First-principles data

Zr4BN2 (space group Cmcm) | r2SCAN with the coupling to phonons | Sommerfeld coefficient γ in r2SCAN, with any correction for spin-orbit coupling: 6.29 mJ/(mol K²)
Cd2ZnSe2S (space group Cmc21) | r2SCAN+rVV10 | bulk modulus: 62 GPa
NdBiO₂Br₂ (space group P4mm, no. 99) | HSE06+D3 | mean lattice thermal conductivity with one isotope of each element at 300 K by the Boltzmann equation in HSE06: 3.54 W/(m K)
(001) α-Sr₂VO₄ surface | r2SCAN | work function: 1.98 eV
Er₂(SO₄)₃ (space group Pbcn, no. 60) | HSE06 | volume: 16.0 Å³/atom [experiment: volume 16.20 Å³/atom (diffraction)]
DyPt₂Ge₂ (space group I4/mmm, no. 139) | r2SCAN+rVV10 | spin polarisation of the current, negative for the minority spin: 0.00 % | root-mean-square Fermi velocity: 6.04 10⁵ m/s | lowest plasma frequency of any direction: 4.83 eV | resistivity times mean free path: 11.7 10⁻¹⁶ Ω m² | resistivity times mean free path, along the best axis: 9.5 10⁻¹⁶ Ω m² | resistivity times mean free path, along the worst axis: 13.3 10⁻¹⁶ Ω m²
(114) Pd₃Cu₁₃ surface (space group P4/mmm, no. 123) | r2SCAN | work function: 4.83 eV
(112̄0) Ba₃BiN surface (space group P6₃/mmc, no. 194) | r2SCAN+rVV10 | surface energy: 0.69 J/m2
Zn5OSe4 (space group I-4m2) | r2SCAN | magnetic moment: 0.00 μB/atom
NaCu₄S₄ (space group P3̄m1, no. 164) | anisotropic Eliashberg theory in r2SCAN | superconducting temperature by anisotropic Eliashberg theory in r2SCAN, with any correction for spin-orbit coupling: 0.0 K
1T-titanium ditelluride (space group P3̄m1, no. 164) | r2SCAN | phonon-limited resistivity at 300 K along the best direction in r2SCAN: 62.58 μΩ cm | ratio of the highest to the lowest resistivity by direction in r2SCAN: 7.56 | phonon-limited resistivity at 77 K by Ziman's formula in r2SCAN: 15.24 μΩ cm | rise of the phonon-limited resistivity with temperature at 300 K in r2SCAN: 0.354 % per K | Drude lifetime of the electrons at 300 K in r2SCAN: 9.8 fs | plasma energy in r2SCAN: 2.38 eV
Sc₅Sn₃ (space group P6₃/mcm, no. 193) | r2SCAN, from the optical spectrum | plasma energy of the free electrons: 1.67 eV
LaSc₄Cu₅ (space group P4/mmm, no. 123) | r2SCAN | computed band gap: 0.00 eV
Sr3Sc2Ge3O12 (space group Ia-3d), (110) surface | r2SCAN | surface energy: 1.42 J/m2
GaAlN₂ (space group Pna2₁, no. 33) | r2SCAN | bulk modulus: 204 GPa
Cs₃Cd₂F₇ (space group I4/mmm, no. 139) | optB86b-vdW | magnetic moment: 0.00 μB/atom
Cd₄Te₃S (space group Pmn2₁, no. 31), gap: G0W0, wavelength: 248, period: 100, width: 30, height: 150 | r2SCAN+rVV10 with the gap of G0W0 from r2SCAN, with independent particles | film's refractive index n at 248 nm: 2.77 | film's extinction coefficient k at 248 nm: 1.90
S-phase MgCuAl₂ | r2SCAN | volume: 16.2 Å³/atom [experiment: volume 16.55 Å³/atom (diffraction)]
HoFe₂Si₂ (space group I4/mmm, no. 139) | r2SCAN | density: 7.18 g/cm³ | energy above competing phases: -39 meV/atom | states at Fermi level: 0.28 per eV per atom
(202̄1) Ta₂GeC surface (space group P6₃/mmc, no. 194) | r2SCAN | surface energy: 2.15 J/m2
InSbTe (space group Pnma, no. 62) | r2SCAN+rVV10 | shear modulus: 16 GPa | Young's modulus: 39 GPa
copper thiophosphate (space group Pmn2₁, no. 31) | HSE06+D3 | magnetic moment: 0.00 μB/atom
Rb₂PdF₆ (space group P6₃mc, no. 186) | r2SCAN+rVV10 | bulk modulus: 29 GPa
potassium ozonide (space group I4/mcm, no. 140) | r2SCAN | density: 2.21 g/cm³ | energy above competing phases: 47 meV/atom | cohesive energy: 3.01 eV/atom